According to r2SCAN, face-centered cubic palladium has a K_0 of 187 GPa. As measured, it has a bulk modulus of 187 GPa (fcc, 298 K, annealed). According to EAM (force field), PdPtCo6 (P4/mmm) has a K_0 of 186 GPa. According to PET-OMAD-S (machine-learned potential), TaSi3C4 (P3m1) has a K_0 of 210 GPa. At the MACE-MPA-0 (machine-learned potential) level, Ag2Na (Fd-3m) (at a pressure of 2.5 GPa) shows a K_0 of 52 GPa. At the PET-OMat-S (machine-learned potential) level, Au2CuSn3 (Cm) shows a K_0 of 75 GPa. At the PBE level, ZnMgO2 (Cmmm) shows a K_0 of 113 GPa. At the PET-OMat-S (machine-learned potential) level, Co2Al3 (R-3m) shows a K_0 of 126 GPa. At the EAM (force field) level, B2 TiPt shows a K_0 of 170 GPa. According to PBE, magnesium tin nitride (MgSnN2) (P3m1) has a K_0 of 114 GPa. At the LDA level, B2 AuZn (Pm-3m) shows a K_0 of 160 GPa. In the lab, it shows a bulk modulus of 138.4 GPa (single crystal, from measured elastic constants). According to PBE, diamond cubic Si (Fd-3m) has a K_0 of 89 GPa. As measured, it has a bulk modulus of 99 GPa (diamond). At the EAM (force field) level, L12 Pd3Fe shows a K_0 of 197 GPa. In experiments on Pd3Fe (Pm-3m), the bulk modulus is 183 GPa (atomically ordered cubic (Cu3Au type), high-pressure powder neutron diffraction). At the GFN1-xTB (tight binding) level, Al4P3As (R3m) shows a K_0 of 69 GPa. At the PW91 level, ScH2F (P4/mmm) (in the unit cell of InH2F) shows a K_0 of 46 GPa. According to PBE, Na3Cl2Br (Immm) has a K_0 of 23 GPa. At the PET-MAD-S 1.6 (machine-learned potential) level, MoWO6 (P2_1) (remark: doubtful: this method may have relaxed the cell to another structure than the given one) shows a K_0 of 69 GPa. At the PET-MAD-S 1.6+D3(BJ) (machine-learned potential) level, pyrite-type tin(IV) oxide shows a K_0 of 230 GPa. In the lab, it shows a bulk modulus of 307 GPa (powder, diamond-anvil X-ray diffraction). At the SevenNet-l3i5 (machine-learned potential) level, AlIn2ScO6 (R3) shows a K_0 of 170 GPa. At the PET-OMAD-S (machine-learned potential) level, LiZnH2 (P4/mmm) shows a K_0 of 49 GPa. According to PBE+D3, indium(II) telluride (InTe) (C2/m) (in the unit cell of InSe) (remark: doubtful: it relaxed to a cell whose proportions differ from the given one's by over 8%) has a K_0 of 48 GPa. Measurements on InTe (I4/mcm) find a bulk modulus of 28.7 GPa (high-pressure diffraction). According to PET-OMat-S (machine-learned potential), Ga2In3N3As2 (Imm2) has a K_0 of 88 GPa. According to PBE, δ-hafnium(III) nitride has a K_0 of 270 GPa. As measured, it has a bulk modulus of 260 GPa. According to PBEsol, TaScMg2 (Pmm2) has a K_0 of 74 GPa. At the LDA level, Ga4TeSe2S (R3m) shows a K_0 of 35 GPa. At the PET-OMAD-S (machine-learned potential) level, GaVC2 (Cm) shows a K_0 of 170 GPa. According to PBE, AlCo (Pm-3m) (on the lattice of TiCo) has a K_0 of 92 GPa. Measurements on unstrained AlCo (Pm-3m) find a bulk modulus of 162 GPa. According to PBE, cubic BaZrO3 (Pm-3m) has a K_0 of 149 GPa. At the PBE+D3(BJ) level, BiTaCl8 (P2) shows a K_0 of 10 GPa. At the PBEsol level, PbSi3C4 (Pmm2) shows a K_0 of 186 GPa. According to PBEsol, TiSiC2 (P3m1) has a K_0 of 180 GPa. At the PBE level, AlGa2P2As (P3m1) (in the unit cell of In2AlP2As) shows a K_0 of 32 GPa. According to PET-OMat-S (machine-learned potential), Ni7Ti4Ge6 (Im-3m) has a K_0 of 154 GPa.